- NaNO$_2$ in Amm2, orthorhombic: vdW-DF3-opt2 atomic volume 13.0 Å^3/atom; vs lab value: NaNO2 (Imm2): volume 13.83 Å³/atom (diffraction)
- SO$_2$ in Aea2, orthorhombic, under 3 GPa pressure: PET-OMAD-S+D3(BJ) (machine-learned potential) (remark: without LO-TO splitting) highest phonon wavenumber at q = 0 (without LO–TO splitting) 1262 cm⁻¹; vs lab value: SO2 (Aea2) at ambient pressure: highest zone-centre phonon 1322 cm⁻¹ (infrared absorption)
- Zr$_3$Zn in Pm$\bar{3}$m, cubic: SG4 atomic volume 19.8 Å^3/atom
- Sc2Ru4ZnGa in P4/mmm: MACE-MPA-0 (machine-learned potential) bulk modulus 146 GPa
- TiMnO$_3$-I: HSE06 (remark: not the ground state) magnetization M 1.00 μB/atom
- Al3Ga2Sb2As3 in Cm, +0.5% biaxial strain in the (001) plane: r²SCAN lowest zone-center optical phonon frequency (negative if imaginary) 57.32 cm⁻¹
- BaBi$_2$Al$_2$O$_7$ in R32, rhombohedral, (0001) biaxial strain, ε = +0.75%: r²SCAN atomic volume 17.9 Å^3/atom
- V$_2$AgPd$_5$ in I4/mmm, tetragonal, at the lattice parameters of V$_2$NiPd$_5$: PBEsol magnetization M 0.42 μB/atom